DFT results

r2SCAN+rVV10 gives Al₄InSb₄As (Cm) a computed smallest direct gap of 1.220 eV.
DFT-r2SCAN gives LiCu3TiTe4 (P-43m) (+3% biaxial strain in the (111) plane) a computed smallest direct gap of 1.513 eV.
HSEsol predicts that cadmium magnesium zinc selenide (Cd₂MgZn₃Se₆) (P1) has a computed smallest direct gap of 2.054 eV.
B1WC predicts that Zn₂Mg₂Se₃Te (Pm) has a computed smallest direct gap of 2.348 eV.
Hartree-Fock+SOC gives BaCa2O3 (Immm) (on the lattice of BaSr2O3) a computed smallest direct gap of 11.85 eV.
DFT-HSE06 gives Al₂Cs₂As₂S (C2/m) (at 8 GPa) a computed smallest direct gap of 2.322 eV.
PBEsol0+SOC gives Ga₅P₂As₂Sb (R3m) (+1% biaxial strain in the (10-10) plane) a computed smallest direct gap of 0.891 eV, an energy relative to the unstrained cell of 2.361 meV/atom and a mean in-plane stress, positive in tension of 1.662 GPa.
DD-r2SCANH predicts that Cs2TeN2 (R-3m) has a computed smallest direct gap of 2.939 eV.
DD-RSH-CAM predicts that chalcopyrite copper gallium selenide (-0.8% uniaxial strain along [100]) has a computed smallest direct gap of 1.787 eV. Experimentally, unstrained CuGaSe2 (chalcopyrite, I-42d) has a band gap of 1.7 eV (direct).
HISS predicts that ZnCd₃S₃Te (Pm) has a computed smallest direct gap of 2.119 eV.
DFT-HSE06 predicts that rhodium aluminum fluoride (RhAlF₆) (R3̄) has a computed smallest direct gap of 4.303 eV, a hole mass (harmonic mean over directions) of 4.498 m_e, a shear modulus (Hill average) of 49.60 GPa, a Young's modulus (Hill average) of 109.1 GPa, an elastic constant C11 of 98.67 GPa and an elastic constant C12 of -17.26 GPa.
DFT-HSE06 gives Al3P2Sb (P3m1) (-2.4% uniaxial strain along [11-20]) a computed smallest direct gap of 1.315 eV.
DFT (LDA) predicts that RbKAuAs (P21/m) has a computed smallest direct gap of 0.847 eV.
GW (G₀W₀@HSE06) gives Cd₆S₄SeTe (P3m1) a computed smallest direct gap of 0.918 eV.
HSE12s gives silicon phosphide (P3̄m1) a computed smallest direct gap of 2.597 eV. Experimentally, SiP (Cmc21) has a band gap of 1.71 eV.
DFT-HSE06 predicts that quicklime (Cmcm) has a computed smallest direct gap of 4.909 eV. In the lab, CaO (Fm-3m) shows a smallest direct gap of 7.08 eV (assigned to Γ though others put the least direct gap at X, at an unstated temperature).
DFT-PBEsol predicts that hafnium tin platinum sulfide (Hf₂Sn₂PtS₁₀) (P3̄m1) has a computed smallest direct gap of 1.345 eV.
GLLB-SC predicts that magnesium cadmium mercury telluride (MgCdHgTe₃) (Cm) has a computed smallest direct gap of 1.469 eV.
DFT-r2SCAN gives K2Zn2PAs (P-6m2) a computed smallest direct gap of 0.990 eV.
DFT-HSE06 predicts that ZrSi₂C₃ (Imm2) has a computed smallest direct gap of 1.109 eV.
DFT-HSE06 predicts that Mn₂Hg₂S₃Te (Pm) has a computed smallest direct gap of 0.731 eV and a largest spin moment on one atom of 4.446 μB.
HSE12s predicts that ZnMgGe₂As₄ (I4̄) (on the lattice of MgZnSi2As4) has a computed smallest direct gap of 1.472 eV.
DFT (LDA) gives wurtzite cadmium selenide (-1% biaxial strain in the (10-10) plane) a computed smallest direct gap of 0.422 eV. In experiments on unstrained CdSe (α, P63mc), the band gap is 1.74 eV (298 K).
DFT-HSE06 predicts that Y₄Se₃S₃ (Pmc2₁) has a computed smallest direct gap of 1.503 eV.
PBEsol+D3(BJ) predicts that MgLa2SnO6 (R-3) (+1.6% uniaxial strain along [0001]) has a computed smallest direct gap of 4.327 eV.
DFT (LDA) gives BeCd2Te3 (P3m1) a computed smallest direct gap of 0.821 eV.
TPSSh gives gallium aluminum nitride (GaAlN₂) (R3̄m) (at 4.5 GPa) a computed smallest direct gap of 4.050 eV.
DFT-HSE06 predicts that Mg3BN3 (P63/m) (at 9 GPa) has a computed smallest direct gap of 4.094 eV.
MGGAC gives 6H-silicon carbide (+1% biaxial strain in the (10-10) plane, other dimensions held) a computed smallest direct gap of 3.867 eV. In experiments on unstrained SiC (3C, F-43m), the smallest direct gap is 5.8 eV (X5v-X1c critical point transition, assigned with band calculation, reflectivity).
DD-RSH-CAM predicts that InAl3P4 (I-42m) has a computed smallest direct gap of 2.426 eV.
DFT-HSE06 gives Cd4Zn3S6Se (R3m) (-1% biaxial strain in the (0001) plane) a computed smallest direct gap of 1.681 eV, an energy relative to the unstrained cell of 1.620 meV/atom and a mean in-plane stress, positive in tension of -1.116 GPa.
DD-PBE0 gives gallium aluminum nitride (GaAl₂N₃) (Imm2) (at 10 GPa) a computed smallest direct gap of 5.175 eV. Measurements on GaAl2N3 (alloy, P63mc) find a band gap of 4.87 eV (film, optical transmittance and reflectance).